With GGA-PBEsol, we obtain for the (010) surface of In3GaAlP5 (Imm2) (6.0 Å film) a mean distance to the nearest neighbour of 2.434 Å, a distance between the film's outermost nuclei of 4.621 Å and a shortest distance between two atoms of 2.356 Å.
Calculations on an ultrathin sheet of tungsten molybdenum telluride (WMoTe4) (Cm) (1-layer-thick film) with HSE06@PBE yield a theoretical smallest direct gap of 1.657 eV.
With GGA-PBE, we obtain for a sheet of PbSnS3 (remark: doubtful) an ionization potential of 6.47 eV.
Calculations on Ag (Fm-3m) with r2SCAN+D4 yield a volume of 17.1 Å³ per atom. When it is measured, the volume is 16.87 Å³/atom (diffraction).
With AM05, we obtain for a cadmium dopant on an aluminum site (site 2 of 4) in indium aluminum nitride (InAl2N3) (P3m1) (1 in every 12 substituted) (remark: doubtful: it includes the strain energy of another functional's geometry) a substitution energy of 4.92 eV.
Calculations on a neutral vacancy on the zirconium sublattice in monoclinic zirconium oxide (cell size N_atoms = 24) with LDA yield a net spin moment of the cell of 4 μB and a largest spin moment on one atom of 0.459 μB.
With GGA-PBEsol, we obtain for wurtzite gallium(III) nitride (P6_3mc) a lattice constant a of 3.183 Å, a lattice constant c of 5.185 Å, a density of 6.114 g/cm³, a mean distance to the nearest neighbour of 1.946 Å and a mean distance from Ga to its 4 nearest neighbours of 1.947 Å. In experiments on GaN (P63mc), a = 3.19, c = 5.189 Å and the density is 6.095 g/cm³ (wurtzite, 300 K).
With r²SCAN, we obtain for GeSiO4 (C2) a theoretical widest gap near the Fermi level of 4.913 eV and a theoretical gap between filled and empty levels of 4.913 eV.